Calculated properties

According to SevenNet-l3i5 (machine-learned potential), LaYAl2O6 (space group I-42m, #121) (under uniaxial strain of -1% in the [001] direction) has a cell volume per atom of 10.7 A^3/atom.

As measured, unstrained SnO2 (P42/mnm) has a volume of 11.91 Å³/atom (diffraction). At the rigid-ion Morse (force field) level, rutile SnO2 (space group P42/mnm) (-2% uniaxial strain along [100]) shows a cell volume per atom of 11.9 A^3/atom.

According to DFT (PBEsol), Pt7Ni (space group P2/m) (+2% biaxial strain in the (001) plane) has a cell volume per atom of 14.8 A^3/atom.

In experiments on AlPO4 (I-4), the volume is 12.94 Å³/atom (diffraction). At the PET-OMat-S (machine-learned potential) level, aluminum phosphate (space group I-4, #82) shows a cell volume per atom of 16.1 A^3/atom.